First-principles data

DFT (r2SCAN) predicts that Zn$_{2}$BiSb$_{3}$ (space group P2$_{1}$/c, #14) has a shear modulus of 22 GPa and a Young's modulus of 56 GPa. r2SCAN+rVV10 predicts that Li2Ca11Si4S14 (space group P-3m1) has a shear modulus of 39 GPa and a Young's modulus of 98 GPa. DFT (r2SCAN) gives TiMo$_{2}$ZnC$_{2}$ (space group P6$_{3}$/mmc, #194) a shear modulus of 132 GPa and a Young's modulus of 331 GPa. DFT (r2SCAN) predicts that Mg4Hf3Zr9C3N13 (space group R3m) has a shear modulus of 183 GPa and a Young's modulus of 437 GPa. r2SCAN+rVV10 gives RbRhS2 (space group R-3m) a shear modulus of 41 GPa and a Young's modulus of 104 GPa. r2SCAN+rVV10 gives NaSrCu$_{2}$Sb$_{2}$ (space group P-3m1, #164) a shear modulus of 25 GPa and a Young's modulus of 63 GPa. DFT (r2SCAN) predicts that Ba2ZnN2 (space group I4/mmm) has a shear modulus of 25 GPa and a Young's modulus of 65 GPa. DFT-PBEsol gives Be$_{4}$MgBa (space group P6/mmm, No. 191) a shear modulus of 33 GPa and a Young's modulus of 81 GPa. r2SCAN+rVV10 gives SrCuPF (space group P4/nmm, #129) a shear modulus of 42 GPa and a Young's modulus of 108 GPa. DFT (r2SCAN) gives Mn$_{4}$FeCoAs$_{4}$ (space group I222, #23) a shear modulus of 27 GPa and a Young's modulus of 68 GPa. DFT (r2SCAN) gives LaYO2Te (space group I4mm) a shear modulus of 33 GPa and a Young's modulus of 87 GPa. DFT-PBEsol predicts that NiAs-type IrSb has a shear modulus of 65 GPa and a Young's modulus of 174 GPa. Experiment gives ZnGa2O4 (Fd-3m) a Young's modulus of 227 GPa (polycrystal). DFT (r2SCAN) gives spinel ZnGa2O4 (space group Fd-3m) a shear modulus of 87 GPa and a Young's modulus of 228 GPa. DFT (r2SCAN) gives ordered Mg$_{0.5}$Zn$_{0.5}$O (space group Pmc2$_{1}$, #26) a shear modulus of 46 GPa and a Young's modulus of 124 GPa. r2SCAN+rVV10 gives ordered Hf$_{0.5}$Zr$_{0.5}$Cl$_{4}$ (space group C2, #5) a shear modulus of 10 GPa and a Young's modulus of 26 GPa. r2SCAN+U predicts that AlCr$_{12}$Rh$_{7}$O$_{48}$ (space group P1, #1) has a shear modulus of 38 GPa and a Young's modulus of 86 GPa. DFT (r2SCAN) gives LiAuIn (space group P63/mmc) a shear modulus of 19 GPa and a Young's modulus of 53 GPa. DFT (r2SCAN) predicts that TiGa3 (space group I4/mmm) has a shear modulus of 78 GPa and a Young's modulus of 191 GPa. r2SCAN+U predicts that Y2NiGeO6 (space group P21/c) has a shear modulus of 91 GPa and a Young's modulus of 236 GPa. DFT (r2SCAN) gives Sc$_{3}$P$_{2}$S (space group P6$_{3}$/mmc, #194) a shear modulus of 71 GPa and a Young's modulus of 173 GPa. DFT (r2SCAN) predicts that Sc$_{3}$SiTe$_{2}$ (space group C2/m, #12) has a shear modulus of 45 GPa and a Young's modulus of 111 GPa. r2SCAN+rVV10 predicts that NaAsSeS (space group Pm, #6) has a shear modulus of 13 GPa and a Young's modulus of 35 GPa. DFT (r2SCAN) gives Tm$_{5}$AsS$_{5}$ (space group C2/m, #12) a shear modulus of 55 GPa and a Young's modulus of 135 GPa. DFT (r2SCAN) gives Cs$_{2}$AgTaTe$_{4}$ (space group Fddd, #70) a shear modulus of 6 GPa and a Young's modulus of 15 GPa. DFT-PBEsol predicts that ordered Sn$_{0.75}$Ge$_{0.25}$ (space group Cc, #9) has a shear modulus of 26 GPa and a Young's modulus of 66 GPa. DFT (r2SCAN) predicts that NaCa$_{3}$Bi$_{2}$N$_{4}$ (space group Pmmm, #47) has a shear modulus of 19 GPa and a Young's modulus of 48 GPa. DFT (r2SCAN) predicts that lanthanum silver oxysulfide (space group P4/nmm, #129) has a shear modulus of 38 GPa and a Young's modulus of 98 GPa. DFT (r2SCAN) gives BaAg$_{8}$ (space group Imm2, #44) a shear modulus of 18 GPa and a Young's modulus of 49 GPa. DFT (r2SCAN) predicts that LiAgB2S4 (space group I-4) has a shear modulus of 38 GPa and a Young's modulus of 100 GPa. DFT (r2SCAN) predicts that BeAl2SiN4 (space group I-42m) has a shear modulus of 149 GPa and a Young's modulus of 365 GPa. DFT (r2SCAN) predicts that silver tetraiodozincate (space group I-4, #82) has a shear modulus of 7 GPa and a Young's modulus of 18 GPa. DFT (r2SCAN) gives PbLaCoRuO$_{6}$ (space group Pc, #7) a shear modulus of 51 GPa and a Young's modulus of 138 GPa.